First-principles data

orthorhombic AlTa [Cmmm]
functional: rev-vdW-DF2
remark: without LO-TO splitting
top optical phonon: 302 cm⁻¹

h-BN-type MgO
functional: DFT-PBEsol
remark: without LO-TO splitting
top optical phonon: 538 cm⁻¹
expt.: MgO (rocksalt, Fm-3m): highest zone-centre phonon 401 cm⁻¹ (powder, IR absorption)

orthorhombic OsP2 [Pnnm], at the lattice parameters of OsAs2
functional: DFT-PBE
remark: without LO-TO splitting
top optical phonon: 419 cm⁻¹

rhombohedral ZnK4P2 [R-3m]
functional: DFT (r2SCAN)
remark: without LO-TO splitting
top optical phonon: 419 cm⁻¹
expt.: highest zone-centre phonon 415 cm⁻¹ (powder, far-infrared absorption)